Computed values

tetragonal Sc$_5$Sb$_4$S [I4/mmm] by PBEsol → formation energy from the elements -1.15 eV atom⁻¹
monoclinic CrTl$_2$AgCl$_6$(010) [C2/m], 13.8 Å film by mBEEF (remark: doubtful: it includes the strain energy of another functional's geometry) → surface energy γ 0.17 J/m^2
rhombohedral ZnY$_8$Te$_4$Se$_3$ [R-3m], neutral zinc-on-yttrium antisite defect (Zn$_{Y}$) (next to 2 Se, 3 Te and 1 Zn), 32-atom cell, from the pure elements by HSE06 (remark: doubtful: it includes the strain energy of another functional's geometry) → formation energy 2.11 eV
MnNaRb$_2$F$_6$, (100) surface slab, about 12 Å thick, with Br for the outermost F by HSE06 (remark: doubtful) → WF 5.18 eV
tetragonal SnZn$_2$Ru$_4$Ge [P4/mmm], neutral germanium-on-zinc antisite defect (Ge$_{Zn}$) (8-fold site), 32-atom cell by r2SCAN+SOC → density of states within about 0.4 eV of the Fermi energy 0.791 states/eV per atom
hexagonal BiPO4 [P3121], As substituting for P, 1 in 6 by r2SCANh → calculated widest DOS gap near the Fermi level E$_F$ 5.357 eV, calculated energy of the lowest unoccupied state relative to the highest occupied state 5.357 eV; vs experiment: undoped BiPO4 (P21/c): band gap 3.92 eV (powder, diffuse reflectance)
monoclinic MoW$_4$Ta [P2$_1$/m], scandium replacing tantalum (Sc$_{Ta}$), 1 in 4 by r2SCAN+SOC (remark: doubtful: it includes the strain energy of another functional's geometry) → substitution energy 1.08 eV
Rh2O3(II)-type Fe$_2$O$_3$, manganese replacing iron (Mn$_{Fe}$), 1 in 16 by r2SCAN → total spin moment per cell 77 μB, largest local spin magnetic moment μ$_{spin}$ 4.052 μB
Ag6ZnGa5 [C2/m] by PBEsol → formation energy from the elements -0.03 eV atom⁻¹
Ba2TiS3Se [Immm], Te substituting for Se, 1 in 5 by HISS → calculated widest DOS gap near the Fermi level E$_F$ 0.680 eV, calculated energy of the lowest unoccupied state relative to the highest occupied state 0.680 eV
orthorhombic Cd$_3$Se$_2$Te(100) [Imm2], 13.2 Å film by r2SCAN+SOC (remark: doubtful: it includes the strain energy of another functional's geometry) → surface energy γ 0.31 J/m^2
orthorhombic Al$_6$Ga$_2$Co(010) [Immm], 11.9 Å film by MACE-MPA-0 (machine-learned potential) → surface energy γ 1.06 J/m^2